Simulation summary

| crystal | symmetry | method | average volume per atom [Å3/atom] | experimental value |
|---|---|---|---|---|
| Bi1 O3 Rb1 | Cmcm, no. 63 | HSE | 16.1 | - |
| Ir1 O4 Sr2 | Cmce, no. 64 | r²SCAN | 13.9 | Ir1 O4 Sr2 (I41/acd): volume 13.89 Å³/atom (diffraction) |
| LiScSi | Pnma | r²SCAN | 16.9 | - |
| Al2 Ge2 Hg1 O6 | P-31m, no. 162 | HSE | 15.5 | - |
| Cs2 F6 Fe1 Na1 | Fm-3m, no. 225 | r²SCAN | 16.6 | volume 16.68 Å³/atom (diffraction) |
| K4 Sb10 Sn6 Zn7 | P-4, no. 81 | HSE | 30.9 | - |
| Bi2 F2 O4 Zr1 | P21/c, no. 14 | HSE | 14.3 | - |
| Au4 Cd3 Zn1 | P-3m1, no. 164 | r²SCAN | 19.4 | - |
| Ge1 Ni4 Si7 | P-43m, no. 215 | r²SCAN | 13.3 | - |
| Al8 Mg1 N2 O18 | P-3, no. 147 | r²SCAN+rVV10 | 9.6 | - |
| Ge2 Sb1 Sc1 Se5 | P3m1, no. 156 | r²SCAN+rVV10 | 23.9 | - |
| Cd1 Hg1 S2 | I-42d, no. 122 | r²SCAN+rVV10 | 25.3 | - |
| O11 Sc2 Si4 | C2/c, no. 15 | r²SCAN | 11.3 | - |
| K2Al4SnTe8 | P4 | r²SCAN | 32.5 | - |
| Cr1 Nb1 O6 Ti1 | P312, no. 149 | r²SCANh | 10.3 | - |
| S2 Te1 | R-3m, no. 166 | HSE06+D3 | 23.5 | - |
| N2 Pa2 Sn1 | I4/mmm, no. 139 | r²SCAN | 19.2 | - |
| Al2TeO6 | P42/mnm | HSE | 9.6 | - |
| Mg1 N4 Ti3 | Pm-3m, no. 221 | GGA-PBEsol | 9.3 | - |
| Ge1 Mo2 | I4/mcm, no. 140 | r²SCAN | 15.3 | - |
| In7Ir9S24 | C2/m | r²SCAN+rVV10 | 20.4 | - |
| Li5Al10Nb3V2N20 | P21/m | r²SCAN | 10.3 | - |
| Au6 Si3 Y2 | P-62m, no. 189 | r²SCAN | 19.3 | - |
| Cd5 Mg1 P12 Si6 | P1, no. 1 | HSEsol | 20.8 | - |
| C1 N2 Ti3 | Immm, no. 71 | r²SCAN | 9.7 | - |
| beta-NiB4O7 | - | r²SCAN+U | 7.5 | - |
| Cu1 La1 O1 Sb1 | P4/nmm, no. 129 | r²SCAN+rVV10 | 20.2 | - |
| PtSn2Se6 | R-3 | HSE06+D3 | 23.0 | - |
| B2 Co1 Ga1 O6 | C2/c, no. 15 | r²SCAN+U | 7.7 | - |
| P2 Ti1 W1 | P-6m2, no. 187 | r²SCAN | 14.8 | - |
| Se5S | C2 | r²SCAN+rVV10 | 26.5 | - |
| As1 Mg1 Sb3 Sn3 | P4mm, no. 99 | r²SCAN | 28.6 | - |